Compound & Symmetry & Case & Functional & Remark & Result & lab value \\
\hline
RbScSe$_2$O$_6$ & #186 & S incorporated on the O sublattice (4-fold site), 1/24 substitution & DD-r2SCANH & - & calculated widest gap near the Fermi level 6.190 eV; calculated gap between filled and empty levels 6.190 eV & undoped RbScSe2O6 (P63mc): optical gap 4.9 eV (298 K, UV-vis diffuse reflectance) \\
PdSe$_6$Cl$_2$ & #14 & Te incorporated on the Cl sublattice, x_Te = 25% & r2SCAN+D3(BJ) & - & lattice constant a 4.186 Å; lattice constant b 8.511 Å; lattice constant c 13.65 Å; mean distance from the doped site to its nearest neighbour 2.567 Å; change in volume per atom -1.612 % & - \\
BaScAuS3 & P21/m & neutral Au vacancy, 48-atom cell & r²SCAN & - & mean outward shift of the defect site's first shell of neighbours 0.053 Å; largest shift of a host atom 1.083 Å & - \\
NiAs-type ScTe & - & W incorporated on the Sc sublattice, x_W = 25% & TPSS & - & density of states within about 0.4 eV of the Fermi level 0.798 states/eV per atom & - \\
TiNbGaC & P63mc & neutral Ti-on-Nb antisite, 32-atom cell & r²SCAN & - & mean outward shift of the defect site's first shell of neighbours -0.024 Å; largest shift of a host atom 0.051 Å & - \\
BaPd$_2$Bi$_3$ & #166 & neutral C interstitial, supercell of 24 atoms & r²SCAN & - & largest shift of a host atom 0.320 Å & - \\
Y3PBi2 & P-3m1 & - & PET-OMAD-S (machine-learned potential) & without LO-TO splitting & highest zone-center phonon frequency 253 cm⁻¹ & - \\
Sc3Pt2Sn3 & P-62m & (10-10) surface, 6.4 Å film & HSE & - & calculated band gap 0.00 eV & - \\
Mn5Si3-type Y$_5$Si$_3$ & - & Cu incorporated on the Si sublattice, 1/12 substitution & r²SCAN & - & substitution energy 2.20 eV & - \\
Pt$_4$NiCu$_4$ & #139 & - & r²SCAN & - & formation energy -0.09 eV per atom & - \\
FePO4 & C2 & Ge substituting for P, 1 in 4 & HSE & - & calculated widest gap near the Fermi level 2.651 eV; calculated gap between filled and empty levels 0.317 eV; net spin moment of the cell 1 μB; largest spin moment on one atom 4.176 μB & - \\
BaUSi2O8 & Cmcm & Ga substituting for Si, 1 in 4 & r²SCAN & - & substitution energy 5.87 eV & - \\